Ta4BaO6 (space group P4/mmm); revTPSS; density of states N(E) averaged over approximately EF ± 0.4 eV: 0.206 states/eV per atom
FeBe4Ge (space group F-43m); r2SCAN; average volume per atom: 8.7 Å³ per atom
CuLaO3 (space group Ama2); SevenNet-l3i5 (machine-learned potential); average volume per atom: 14.2 Å³ per atom [lab value: CuLaO3 (P4/mmm): volume 11.59 Å³/atom (diffraction)]
Zn4Cu4ScYSr2 (space group C2/m); HISS; calculated band gap: 0.00 eV
WTaN2 (space group Imm2); PBEsol; density of states N(E) averaged over approximately EF ± 0.2 eV: 0.344 states/eV per atom; Voigt–Reuss–Hill shear modulus: 223.0 GPa; E_Hill: 560.5 GPa; Poisson's ratio (Voigt–Reuss–Hill average): 0.257; speed of sound (longitudinal, polycrystalline): 6.568 km/s; shear sound speed (polycrystalline): 3.758 km/s
TiCr6Ge6 (space group P6/mmm); PET-OMat-S (machine-learned potential); bulk modulus: 163 GPa
Rh2RuAl4 (space group R3m), -1% biaxial strain in the (0001) plane; PBEsol; average volume per atom: 14.1 Å³ per atom
Zr3S (space group P6_322); r2SCAN+rVV10; calculated band gap: 0.00 eV
beta-diniobium carbide (space group P-31m), +1.12% shear, axes [11-20] and [1-100]; HSE06; density of states N(E) averaged over approximately EF ± 0.2 eV: 0.295 states/eV per atom
SbPbF7 (space group P-1), at 1 GPa; r2SCAN+rVV10; conduction-band effective mass: 1.08 m₀
GaAlSc6O2 (space group Fmmm), uniaxial strain ∥ [010]: -0.5%; HSE06; density of states N(E) averaged over approximately EF ± 0.2 eV: 0.410 states/eV per atom; strain-induced change in total energy: 0.246 meV atom⁻¹; uniaxial stress (tension positive): -0.990 GPa
PdCu5Sn2 (space group Pmm2); r2SCAN; density: 9.538 g/cm³; mean distance to the closest neighbouring atom: 2.643 Å; cell parameter a: 4.356 Å; unit cell dimension b: 5.547 Å; length of lattice vector c: 4.767 Å; ⟨dNN⟩ (Pd site, 12-fold coordination): 2.759 Å
C22H12S4 (space group P-1), P = 1 GPa; r2SCAN+D3(BJ) (remark: doubtful: two programs disagree under rVV10); mh* (harmonic average over directions): 3.513 m₀
CaTa3N (space group Cmcm); MACE-MPA-0 (machine-learned potential); Voigt–Reuss–Hill shear modulus: 37.12 GPa; E_Hill: 101.6 GPa; Poisson's ratio (Voigt–Reuss–Hill average): 0.368; speed of sound (longitudinal, polycrystalline): 3.893 km/s; shear sound speed (polycrystalline): 1.777 km/s; θD from the mean sound velocity: 232.5 K
CaMg2MnSe4 (space group Fmmm); LDA (remark: doubtful: it includes the strain energy of another functional's geometry); E_form: -1.20 eV per atom
C6H4Br2O2Se (space group Pc), P = 1 GPa; MS-B86bl; calculated smallest valence-to-conduction band gap at the same k-point: 3.284 eV
TiCa2O4 (space group P4_122); HSE06; calculated smallest valence-to-conduction band gap at the same k-point: 4.947 eV
NbMoTiO6 (space group P-31c); r2SCAN (remark: not the ground state); net spin moment: 0.33 μB/atom
AlIn3GaN5 (space group R3m), with the lattice vectors of ScIn3AlN5; r2SCAN; Voigt–Reuss–Hill shear modulus: 68.45 GPa; E_Hill: 174.4 GPa; elastic modulus C11: 230.6 GPa; elastic modulus C12: 78.81 GPa; elastic modulus C13: 63.16 GPa
CaPb4Se5 (space group I4/m); PBEsol; E_form: -0.83 eV per atom
GaInLu4N2 (space group P-6m2); r2SCAN; average volume per atom: 18.6 Å³ per atom
Li2Cu2Pd (space group R-3m); r2SCAN; average volume per atom: 12.4 Å³ per atom
In3Au3Ni3Pd (space group P3m1); WC; calculated band gap: 0.00 eV
Al3InN2P2 (space group Cmm2); PET-OMAD-S (machine-learned potential); Voigt–Reuss–Hill shear modulus: 52.19 GPa; E_Hill: 135.7 GPa; Poisson's ratio (Voigt–Reuss–Hill average): 0.300; Vickers hardness (empirical model): 7.881 GPa; speed of sound (longitudinal, polycrystalline): 7.008 km/s; shear sound speed (polycrystalline): 3.749 km/s